[r2SCAN meta-GGA] F3Li3MgNiO2 (space group #129): largest atomic moment = 1.58 μB, magnetisation = 0.00 T, lead of parallel spins over the best other order = -126 meV per magnetic atom
[r2SCAN with independent particles and HSE06's gap, at long wavelengths] HgO5Ti2 (space group #2), gap: HSE06, wavelength: 589, thickness: 500: long-wave refractive index by independent particles = 2.21, long-wave birefringence by independent particles = 0.249
[r2SCAN meta-GGA] CdMg2O8V2 (space group #64): density = 4.24 g/cm³, energy above competing phases = 11 meV/atom, cohesive energy = 5.37 eV/atom
[GGA-PBEsol] MnFeNiSi (space group F-43m): phonon-limited resistivity at 300 K along the best direction = 17.38 μΩ cm, mean spin polarisation of a current that phonons alone scatter = 76 %, size of the mean spin polarisation of a current that phonons alone scatter = 76 %, largest spin polarisation along any direction of a current that phonons alone scatter = 76 %
[r2SCAN meta-GGA] AsMgNa3 (space group #129): bulk modulus = 16 GPa
[HSE06 hybrid DFT] NaO6SbTe (space group #150): theoretical least direct gap = 3.46 eV
[r2SCAN meta-GGA] Lu2O11Zr4 (space group #8): formation energy = -3.78 eV/atom
[r2SCAN meta-GGA] CoNiSi4 (space group P4/mmm): shear modulus = 88 GPa, Young's modulus = 228 GPa
[r2SCAN meta-GGA] MgO12Pd4Zn7 (space group #115): formation energy = -1.36 eV/atom
[r2SCAN+U] CuO4TiZn (space group #74): lowest optical vibration at Γ = 65 cm⁻¹
[r2SCAN meta-GGA] Sc4GaGe3O4 (space group P-4m2): density = 4.69 g/cm³, energy above competing phases = 99 meV/atom, cohesive energy = 5.75 eV/atom, states at Fermi level = 0.26 per eV per atom
[HSE06+D3] BeCu2SnTe4 (space group #82): volume = 25.7 Å³/atom
[r2SCAN0] Y2W3O12 (space group C2/c) (remark: without LO-TO splitting): highest zone-center phonon frequency = 1043 cm-1
[perturbation theory (r2SCAN)] HgZnAs4 (space group P41), temperature: 600, bands: hse06, carriers: electrons, doping: 19: electronic permittivity, as AMSET was given it = 12.8
[r2SCAN+U] AsCu3O3 (space group #220): bulk modulus = 23 GPa
[HSE06 hybrid DFT] Ga2Te5 (space group #12): theoretical band gap = 0.81 eV; vs expt.: Ga2Te5 (I4/m): smallest direct gap 1.36 eV (film, optical absorption corrected for scattering)
[r2SCAN meta-GGA] AlNb6Ta (space group #200), (201) surface plane: work function = 4.15 eV
[HSE06 hybrid DFT] Be2Ga4Sn2SiO14 (space group P31): formation energy = -2.14 eV/atom
[r2SCAN+rVV10] OsSeTe (space group #198): formation energy = -0.20 eV/atom
[r2SCAN+rVV10] Cs6H2Pd (space group #164): plasma frequency along a = 2.37 eV, plasma frequency along b = 2.37 eV, plasma frequency along c = 0.83 eV, highest plasma frequency of any direction = 2.37 eV
[r2SCAN meta-GGA] Ca2Y4Zn3 (space group I4/mmm): formation energy = -0.23 eV/atom
[r2SCAN meta-GGA] chalcopyrite As2BeGe, (101) surface plane: surface energy = 0.97 J/m2
[r2SCAN meta-GGA] B6LiSiZn (space group #64): electronic permittivity by r2SCAN = 9.54
[DFT-LDA] OsRe8Ru (space group #38): reflectance at 58.4 nm by TDDFT = 45.2 %, reflectance at 30.4 nm by TDDFT = 0.21 %, depth of absorption at 58.4 nm by TDDFT = 4.0 nm, depth of absorption at 30.4 nm by TDDFT = 30.6 nm